Simulation summary

intermetallic Co2ZnSn4 [No. 166] / r2SCAN / electronic density of states N(EF) with SO coupling 0.45 per eV per atom
intermetallic MoCo2Rh [No. 38] / r2SCAN / plasma energy 2.70 eV / rms Fermi velocity ⟨v_F²⟩^(1/2) 2.38 ×10⁵ m/s / product of electrical resistivity ρ and carrier mean free path λ 19.4 ×10⁻¹⁶ Ω m² / lowest plasma frequency ωp 2.30 eV / maximum Drude plasma frequency 3.28 eV / resistivity–mean free path product along the best axis 13.0 ×10⁻¹⁶ Ω m²
intermetallic Ru2Rh3Pt4 [No. 12] / r2SCAN / reflectivity at 450 nm 75 % / reflectivity at 550 nm 79 % / reflectivity at 633 nm 79 % / reflectivity at 650 nm 79 %
LaYNi2Si4 [Amm2] / r2SCAN / per-atom electron population of the occupied La(5d) states 2.5 / lanthanum 5d band centre (filled states only, Fermi level at zero) -2.90 eV / per-atom electron population of the occupied La(4f) states 0.2 / lanthanum 4f band centre (filled states only, Fermi level at zero) -1.97 eV / per-atom electron population of the occupied Y(4d) states 2.2 / yttrium 4d band centre (filled states only, Fermi level at zero) -2.82 eV
Sn2TaS2 (tin tantalum sulfide) [No. 194] / r²SCAN+rVV10 / average Bader volume per Sn atom 27.7 Å^3 / average Bader volume per Ta atom 12.7 Å^3 / average Bader volume per S atom 22.3 Å^3
intermetallic Y2ScAu2 [No. 127] / r2SCAN / dNN(Y–Au) 2.96 angstrom / dNN(Sc–Au) 3.09 angstrom
Sr5SnGe2 (strontium tin germanide) [No. 140] / r2SCAN / real part ε1 of the complex permittivity for 633 nm light 17 / imaginary dielectric function ε2(633 nm) 13
RbCaMn2Br8 [P-3] / r²SCAN+U+rVV10 / net magnetization 0.8 μB per atom
intermetallic Pd7Cu4Ag [No. 12] / r2SCAN / silver electric field gradient (Vzz) -2.61 ×10²¹ V/m² / asymmetry parameter of the electric field gradient at Ag 0.20
intermetallic ZrFe5Al7 [No. 44] / r2SCAN / volume 14 A^3/atom
intermetallic Li13Sn5 [No. 164] / r2SCAN / calculated band gap 0.0 eV
Ga4O3(BO3)2 [No. 12] / r²SCAN shifted to the HSE06 gap / static index of refraction (electronic only) 1.67 / optical dielectric constant 2.79 / n(589 nm) 1.69 / long-wavelength refractive-index anisotropy 0.061 / Δn at 589 nm 0.063 / V-number 60
Hf2Al4C5 (hafnium aluminum carbide) [No. 166] / r2SCAN / plasma energy 2.32 eV / rms Fermi velocity ⟨v_F²⟩^(1/2) 3.82 ×10⁵ m/s / product of electrical resistivity ρ and carrier mean free path λ 41.6 ×10⁻¹⁶ Ω m² / lowest plasma frequency ωp 1.05 eV / maximum Drude plasma frequency 2.74 eV / resistivity–mean free path product along the best axis 31.6 ×10⁻¹⁶ Ω m²
ScCrO2Br2 [Pmm2] / r²SCAN+U+rVV10 / net magnetization 0.31 T
GeTaS2 [P63/mmc] / r2SCAN / dip position in the reflection spectrum 460 nm / reflectance at the dip 35 %
magnesium sulphide [No. 186] / r2SCAN / bulk modulus K 60 GPa; vs experiment: MgS (Fm-3m): bulk modulus 78.9 GPa (powder, high-pressure equation of state)
TlW(PO4)2 [No. 2] / HSE06 / largest absolute integrated magnetization in any W atomic sphere 0.44 μB
Ruddlesden-Popper Ca3Ti2O7 / r²SCAN shifted to the HSE06 gap / static index of refraction (electronic only) 2.11 / optical dielectric constant 4.45 / n(589 nm) 2.18 / long-wavelength refractive-index anisotropy 0.034 / Δn at 589 nm 0.035 / V-number 23; vs experiment: refractive index 2.16 (at 589 nm, along c)
MgInIO6 [No. 163] / r2SCAN / E_hull 23 meV/atom / cohesive energy per atom 3.81 eV per atom / density ρ 5.65 g/cm³ / ΔEf with SOC -1.311 eV per atom
Ba2MgFeO6 (barium magnesium iron oxide) [No. 225] / r²SCAN+U / imaginary part of the dielectric constant due to interband transitions at 3 eV 3.8 / imaginary part of the dielectric constant due to interband transitions at 5 eV 1.4
BaP2TeS8 [No. 148] / r2SCAN / effective mass of electrons 1.10 mₑ
intermetallic Hf5ZrIn6 [No. 65] / r2SCAN / reflectivity at 450 nm 45 % / reflectivity at 550 nm 48 % / reflectivity at 633 nm 49 % / reflectivity at 650 nm 49 %
La5Sn2Ge2 (lanthanum tin germanide) [No. 64] / r2SCAN / plasma energy 1.05 eV / rms Fermi velocity ⟨v_F²⟩^(1/2) 1.97 ×10⁵ m/s / product of electrical resistivity ρ and carrier mean free path λ 101 ×10⁻¹⁶ Ω m² / lowest plasma frequency ωp 0.65 eV / maximum Drude plasma frequency 1.26 eV / resistivity–mean free path product along the best axis 78.0 ×10⁻¹⁶ Ω m²
BiRe2O6 (bismuth rhenium oxide) [No. 15] / r2SCAN / DOS(EF) 0.25 per eV per atom